Simulation summary

wurtzite AlAs (P63mc, #186), (0001) in-plane biaxial strain of -1.5% by DFT (PBEsol) => a 3.948 Å, cell parameter along the c axis 6.639 Å, mass per unit volume 3.777 g/cm3, average nearest-neighbor distance ⟨dNN⟩ 2.435 Å, shortest Al–neighbor distance in the first coordination shell 2.435 Å, maximum distance from Al to its first-shell neighbors 2.462 Å [experimental value: unstrained AlAs (F-43m): density = 3.7 g/cm³]
orthorhombic Ga3Co2Tm (Cmcm, #63) by DFT (PBE) => a 9.046 Å, lattice constant b 7.774 Å, cell parameter along the c axis 5.332 Å
Co2NCl (P3m1) by DFT (PBEsol) => a 3.115 Å, cell parameter along the c axis 5.838 Å, mass per unit volume 5.662 g/cm3, average nearest-neighbor distance ⟨dNN⟩ 1.908 Å
NaMgNiF6 (P-31c) by PBE+U => a 5.243 Å, cell parameter along the c axis 8.838 Å
orthorhombic Ta2O5 (Pmm2, #25), uniaxial [010] strain of -2.4% by DFT (PBEsol) => a 3.827 Å, lattice constant b 7.131 Å, cell parameter along the c axis 6.248 Å, mass per unit volume 8.607 g/cm3, average nearest-neighbor distance ⟨dNN⟩ 1.929 Å, shortest O–neighbor distance in the first coordination shell 1.923 Å [experimental value: unstrained Ta2O5 (orthorhombic): density = 8.02 g/cm³ (theoretical density)]
monoclinic CdMg2Cl6 (C2/m, #12) by PBE+D3(BJ) => a 19.00 Å, lattice constant b 3.686 Å, cell parameter along the c axis 6.232 Å, mass per unit volume 2.986 g/cm3, average nearest-neighbor distance ⟨dNN⟩ 2.518 Å, lattice parameter β (conventional cell) 107.8 °
hexagonal ScN (P63/mmc, #194), at 10 GPa by DFT (PBEsol) => a 3.621 Å, cell parameter along the c axis 4.387 Å, mass per unit volume 3.930 g/cm3, average nearest-neighbor distance ⟨dNN⟩ 2.091 Å, mean distance d_avg of the 5 nearest atoms from the Sc site 2.132 Å [experimental value: ScN (Fm-3m) at ambient pressure: density = 4.2 g/cm³]
orthorhombic Cd2Mn2N (Cmmm, #65) by DFT (PBE) => a 5.452 Å, lattice constant b 5.610 Å, cell parameter along the c axis 5.078 Å, mass per unit volume 7.456 g/cm3, average nearest-neighbor distance ⟨dNN⟩ 2.226 Å
In3AlGa2N6 (P31m) by DFT (PBEsol) => a 5.781 Å, cell parameter along the c axis 5.481 Å, mass per unit volume 6.227 g/cm3, average nearest-neighbor distance ⟨dNN⟩ 1.969 Å
tetragonal TiZrBa2O6 (P4/mmm, #123) by DFT-LDA => a 4.067 Å, cell parameter along the c axis 8.065 Å, mass per unit volume 6.345 g/cm3, average nearest-neighbor distance ⟨dNN⟩ 2.154 Å, shortest Ti–neighbor distance in the first coordination shell 1.922 Å, maximum distance from Ti to its first-shell neighbors 2.033 Å
orthorhombic MoWTa2Si8 (Cmm2, #35), (100) in-plane biaxial strain of -1% by DFT (PBE) => a 4.627 Å, lattice constant b 7.945 Å, cell parameter along the c axis 9.111 Å, mass per unit volume 8.591 g/cm3, average nearest-neighbor distance ⟨dNN⟩ 2.620 Å, shortest Si–neighbor distance in the first coordination shell 2.602 Å
tetragonal NbZr2HfO8 (P-4m2, #115), (110) in-plane biaxial strain of +3% by DFT (PBEsol) => a 3.593 Å, cell parameter along the c axis 10.53 Å, mass per unit volume 7.117 g/cm3, average nearest-neighbor distance ⟨dNN⟩ 2.056 Å, shortest Zr–neighbor distance in the first coordination shell 2.065 Å, maximum distance from Zr to its first-shell neighbors 2.068 Å
trigonal AlBNP (P3m1, #156) by DFT (PBEsol) => a 3.155 Å, cell parameter along the c axis 5.306 Å, mass per unit volume 3.005 g/cm3, average nearest-neighbor distance ⟨dNN⟩ 1.766 Å, shortest B–neighbor distance in the first coordination shell 1.593 Å, maximum distance from B to its first-shell neighbors 1.593 Å
tetragonal CsReO4 (I41/amd) by DFT (PBE) => a 6.119 Å, cell parameter along the c axis 14.89 Å, mass per unit volume 4.564 g/cm3 [experimental value: CsReO4 (orthorhombic H0_4, Pnma): density = 4.99 g/cm³]
monoclinic V2ZrSrO8 (C2/m, #12) by PBE+U => a 9.002 Å, lattice constant b 5.827 Å, cell parameter along the c axis 7.424 Å, lattice parameter β (conventional cell) 90.10 °
orthorhombic Si2N2O (Cmc21, #36), uniaxial [100] strain of +1% by DFT-LDA => a 8.976 Å, lattice constant b 5.477 Å, cell parameter along the c axis 4.838 Å, mass per unit volume 2.798 g/cm3, average nearest-neighbor distance ⟨dNN⟩ 1.665 Å, shortest Si–neighbor distance in the first coordination shell 1.630 Å [experimental value: Si2N2O (Cmc21): a = 8.843, b = 5.473, c = 4.835 Å (on the paper's own axes); unstrained Si2N2O (Cmc21): density = 2.8 g/cm³ (theoretical (fully dense) density)]
FeCo7 (P-6m2), +0.8% biaxial strain in the (0001) plane by DFT (PBEsol) => a 4.949 Å, cell parameter along the c axis 3.977 Å, mass per unit volume 9.219 g/cm3, average nearest-neighbor distance ⟨dNN⟩ 2.448 Å, shortest Fe–neighbor distance in the first coordination shell 2.452 Å, maximum distance from Fe to its first-shell neighbors 2.475 Å
tetragonal SiSn (I-4m2, #119) by DFT (PBE) => a 5.385 Å, cell parameter along the c axis 3.024 Å, mass per unit volume 5.559 g/cm3, average nearest-neighbor distance ⟨dNN⟩ 2.797 Å
WTe2, two-dimensional structure by DFT (PBEsol) => a 3.438 Å, lattice constant b 6.246 Å, average nearest-neighbor distance ⟨dNN⟩ 2.733 Å, vertical distance between the top and bottom atoms 4.167 Å
Zn5S3Se2 (Cm) by r2SCAN meta-GGA => a 12.89 Å, lattice constant b 3.889 Å, cell parameter along the c axis 9.525 Å, mass per unit volume 4.646 g/cm3, average nearest-neighbor distance ⟨dNN⟩ 2.356 Å, lattice parameter β (conventional cell) 119.5 °
BiS2 (C2/m), -2% biaxial strain in the (001) plane by PBE+D3(BJ) => a 15.48 Å, lattice constant b 3.917 Å, cell parameter along the c axis 11.22 Å, mass per unit volume 6.673 g/cm3, average nearest-neighbor distance ⟨dNN⟩ 2.471 Å, shortest S–neighbor distance in the first coordination shell 2.047 Å
monoclinic Cd3MgS2Se2 (Cm, #8), (001) in-plane biaxial strain of -2% by DFT (PBEsol) => a 13.62 Å, lattice constant b 4.103 Å, cell parameter along the c axis 7.380 Å, mass per unit volume 4.751 g/cm3, average nearest-neighbor distance ⟨dNN⟩ 2.517 Å, shortest S–neighbor distance in the first coordination shell 2.470 Å
Li2TaSbO6 (R3), -1% biaxial strain in the (0001) plane by DFT-LDA => a 5.032 Å, cell parameter along the c axis 13.71 Å, mass per unit volume 6.838 g/cm3, average nearest-neighbor distance ⟨dNN⟩ 1.936 Å, shortest Sb–neighbor distance in the first coordination shell 1.952 Å, maximum distance from Sb to its first-shell neighbors 1.997 Å
tetragonal TiSnSr2O6 (I4/m, #87) by DFT (PBEsol) => a 5.585 Å, cell parameter along the c axis 8.030 Å, mass per unit volume 5.806 g/cm3, average nearest-neighbor distance ⟨dNN⟩ 2.092 Å, shortest Ti–neighbor distance in the first coordination shell 1.953 Å, maximum distance from Ti to its first-shell neighbors 1.958 Å
LiOH (P4/nmm), +2% biaxial strain in the (001) plane by PBE+D3(BJ) => a 3.576 Å, mass per unit volume 1.569 g/cm3, average nearest-neighbor distance ⟨dNN⟩ 1.301 Å, out-of-plane strain normal to (001) -2.521 % [experimental value: unstrained LiOH (P4/nmm): density = 1.46 g/cm³; unstrained LiOH (tetragonal, P4/nmm): a = 3.55, c = 4.35 Å]
trigonal GaInPAs (P3m1, #156) by DFT (PBE) => a 4.119 Å, cell parameter along the c axis 6.838 Å, mass per unit volume 4.800 g/cm3, average nearest-neighbor distance ⟨dNN⟩ 2.510 Å
orthorhombic IrRhO4 (Cmmm, #65), at 12 GPa by DFT (PBEsol) => a 6.200 Å, lattice constant b 6.240 Å, cell parameter along the c axis 3.096 Å, mass per unit volume 9.957 g/cm3, average nearest-neighbor distance ⟨dNN⟩ 1.916 Å, shortest Ir–neighbor distance in the first coordination shell 1.900 Å
rhombohedral Mn2SbPSe6 (R3, #146), (0001) in-plane biaxial strain of +1.2% by rVV10 => a 6.638 Å, cell parameter along the c axis 19.32 Å, mass per unit volume 4.977 g/cm3, average nearest-neighbor distance ⟨dNN⟩ 2.467 Å, shortest Se–neighbor distance in the first coordination shell 2.316 Å, maximum distance from Se to its first-shell neighbors 2.760 Å
tetragonal ZrNbPb2O6 (P4/mmm, #123), (001) in-plane biaxial strain of -1.5% by DFT (PBE) => a 4.074 Å, cell parameter along the c axis 8.368 Å, mass per unit volume 8.305 g/cm3, average nearest-neighbor distance ⟨dNN⟩ 2.206 Å, shortest O–neighbor distance in the first coordination shell 2.037 Å, maximum distance from O to its first-shell neighbors 2.145 Å
trigonal Al2GaBN4 (P3m1, #156), at 12 GPa by DFT (PBEsol) => a 2.960 Å, cell parameter along the c axis 9.628 Å, mass per unit volume 4.330 g/cm3, average nearest-neighbor distance ⟨dNN⟩ 1.745 Å, shortest Ga–neighbor distance in the first coordination shell 1.864 Å, maximum distance from Ga to its first-shell neighbors 1.900 Å
trigonal TiSi3C4 (P3m1, #156), (0001) in-plane biaxial strain of +1.6% by DFT (PBEsol) => a 3.172 Å, cell parameter along the c axis 20.60 Å, mass per unit volume 3.333 g/cm3, average nearest-neighbor distance ⟨dNN⟩ 1.917 Å, shortest Ti–neighbor distance in the first coordination shell 1.972 Å, maximum distance from Ti to its first-shell neighbors 2.068 Å
Ni2AuSn (Cmcm), -1.2% biaxial strain in the (001) plane by DFT (PBEsol) => a 5.993 Å, lattice constant b 8.675 Å, cell parameter along the c axis 4.333 Å, mass per unit volume 12.77 g/cm3, average nearest-neighbor distance ⟨dNN⟩ 2.588 Å, shortest Ni–neighbor distance in the first coordination shell 2.587 Å